According to PBEsol+D3(BJ), Hg7Se5Te2 in R3m has a computed E_gap of 0.00 eV. At the hybrid DFT (HSE06) level, β-SbO2 in C2/c shows a computed E_gap of 3.51 eV. As measured, SbO2 (Pna21) has a band gap of 3.26 eV (powder, UV-vis absorption at room temperature). According to PBE0-1/3, In4GaP2Sb3 in R3m (+2.4% biaxial strain in the (0001) plane) has a computed E_gap of 1.01 eV. At the hybrid DFT (HSE06) level, BaCaSe2 in R-3m (on the lattice of BaCaTe2) shows a computed E_gap of 3.06 eV. According to optB88-vdW, W2TiMoTe8 in P-6m2 has a computed E_gap of 0.00 eV. At the DD-r2SCANH level, cubic CdS in F-43m shows a computed E_gap of 2.61 eV. In experiments on it, the band gap is 2.4 eV (sphalerite). According to HSEsol, PdNi2Ga in P4/mmm (+1.6% biaxial strain in the (110) plane) has a computed E_gap of 0.00 eV. According to DFT (r2SCAN), Al6NP2As3 in P3m1 has a computed E_gap of 0.53 eV. According to WC, AlB2N3 in Imm2 has a computed E_gap of 3.03 eV. At the hybrid DFT (HSE06) level, Ti2IrPtGe2 in P-4m2 shows a computed E_gap of 0.00 eV. According to HISS, MgCdZn2Te2S2 in P2 has a computed E_gap of 2.22 eV. At the r2SCAN+D3(BJ) level, SiH3Br in Cmc2_1 (at 3 GPa) shows a computed E_gap of 4.81 eV. At the hybrid DFT (HSE06) level, GaScIn2N4 in Cm (-1% biaxial strain in the (100) plane) shows a computed E_gap of 2.30 eV. At the evGW@r2SCAN level, In3AlSb4 in Pmm2 shows a computed E_gap of 0.81 eV. At the hybrid DFT (HSE06) level, BaAgAu2Zn in I-4m2 shows a computed E_gap of 0.00 eV. At the HSEsol level, RuIr in P4/nmm (on the lattice of RuNi) shows a computed E_gap of 0.00 eV.